DFT results

Calculations on TiFe<sub>4</sub>Ir (F-43m) with rVV10 yield an E<sub>f</sub> of -0.22 eV/atom.
Calculations on Sn<sub>5</sub>Se<sub>7</sub> (C2/m) with r2SCAN yield a volume of 27.7 A^3/atom.
With HSE06, we obtain for chalcopyrite silver gallium disulfide (I-42d) (+1.6% biaxial strain in the (100) plane, other dimensions held) a calculated smallest direct gap of 2.182 eV, a direction-averaged hole mass m<sub>h</sub> (harmonic mean) of 0.570 m₀, an E(ε) − E(0) of 4.141 meV/atom and a mean in-plane stress (negative in compression) of 2.026 GPa. Measurements on unstrained AgGaS2 (I-42d) find a band gap of 2.64 eV (optical absorption edge).
With HSE06, we obtain for an atomically thin sheet of HfSn<sub>3</sub>Se<sub>8</sub> a calculated smallest direct gap of 1.333 eV.
Calculations on Na<sub>2</sub>CdSiSeS<sub>3</sub> (Cmc2<sub>1</sub>) with PBEsol yield a direction-averaged hole mass m<sub>h</sub> (harmonic mean) of 1.100 m₀ and a relative energy vs. Cm ordering of -1.017 meV/atom.
Calculations on TiSn<sub>3</sub>S<sub>6</sub>Se<sub>2</sub> (R-3m) with r2SCAN yield a direction-averaged hole mass m<sub>h</sub> (harmonic mean) of 0.809 m₀ and a median optical transition energy of 4.281 eV.
With WC, we obtain for vanadium(II) oxide (VO) (F-43m) (remark: not the ground state) a D(E) averaged from about 0.4 eV below to about 0.4 eV above E<sub>F</sub> of 1.004 states/eV per atom, a spin polarization near the Fermi level of 56.07 % and a largest atomic spin magnetic moment of 1.530 μ_B.
Calculations on Ti3Ag2 (I4/mmm) with PET-OMat-S (machine-learned potential) (remark: without LO-TO splitting) yield a maximum zone-center phonon frequency (no LO-TO splitting) of 268 cm^-1.
With WC, we obtain for Fe<sub>6</sub>PtPdNi<sub>2</sub> (P4mm) a net spin moment of 1.85 μB/atom.
With PBEsol, we obtain for Rh4NiCu5 (P3m1) (+1% biaxial strain in the (0001) plane) a unit cell dimension a of 2.633 Å, a lattice parameter c of 20.85 Å, a density of 10.46 g/cc, an average nearest-neighbor distance of 2.553 Å, a shortest Rh nearest-neighbour distance of 2.532 Å and a distance from Rh to its farthest first-shell neighbor of 2.649 Å.
With PET-OMat-S (machine-learned potential), we obtain for NbIr<sub>2</sub>Co (Amm2) an E<sub>f</sub> of -0.45 eV/atom.
With r2SCAN+rVV10+SOC, we obtain for Pt<sub>3</sub>SnSb<sub>2</sub> (Cmcm) (remark: doubtful: it includes the strain energy of another functional's geometry) an E<sub>f</sub> of -0.45 eV/atom.
With r2SCAN, we obtain for Sc<sub>4</sub>GeTe<sub>3</sub> (Pm-3m) (Immm order with 50% unlike pairs) a D(E) averaged from about 0.4 eV below to about 0.4 eV above E<sub>F</sub> of 0.476 states/eV per atom and a relative energy vs. Cmmm ordering of 75.56 meV/atom.
Calculations on HfTiAsSb (P63mc) with PET-MAD-S 1.6 (machine-learned potential) yield a lowest optical phonon frequency at Γ (imaginary shown as negative) of 68.89 cm^-1.
With PET-OMat-S (machine-learned potential), we obtain for K2AgCoCl6 (P-3m1) an E<sub>f</sub> of -1.29 eV/atom.
Calculations on CsAuSe<sub>2</sub> (P4/mbm) (at 1 GPa) with PBEsol yield a calculated band gap of 0.76 eV.
With PBEsol, we obtain for KIn3I4 (Cmmm) (remark: without LO-TO splitting) a maximum zone-center phonon frequency (no LO-TO splitting) of 115 cm^-1.
With PBEsol, we obtain for CaHgGa<sub>6</sub> (P4/mmm) (at 5 GPa) a volume of 19.0 A^3/atom.
Calculations on Mg5ZnSSe5 (R3) with PBEsol yield a Debye temperature from elastic constants of 251.4 K.
Calculations on CoCu<sub>2</sub>Al<sub>2</sub> (I4/mmm) with EAM (force field) (remark: without LO-TO splitting) yield a maximum zone-center phonon frequency (no LO-TO splitting) of 282 cm^-1.
Calculations on Zr<sub>4</sub>VB<sub>3</sub>N<sub>2</sub> (R-3m) with PET-OMat-S (machine-learned potential) yield a G<sub>Hill</sub> of 115.3 GPa, a Hill-averaged Young's modulus of 291.0 GPa, a single-crystal elastic constant C11 of 340.9 GPa, a single-crystal elastic constant C12 of 140.6 GPa, a single-crystal elastic constant C13 of 135.2 GPa and a single-crystal elastic constant C33 of 328.2 GPa.
Calculations on WPd<sub>7</sub> (Fm-3m) with PBEsol+DMFT yield a maximum long-time d-shell magnetic moment in the paramagnetic phase of 0.042 μ_B, a largest instantaneous d-shell magnetic moment of 0.722 μ_B and a quasiparticle mass enhancement of 1.046.
With PBEsol, we obtain for Hf<sub>4</sub>Mn (Ibam) a calculated band gap of 0.00 eV.
Calculations on Sc2Pd2Ge3 (Cmcm) with r2SCAN yield a volume of 17.6 A^3/atom.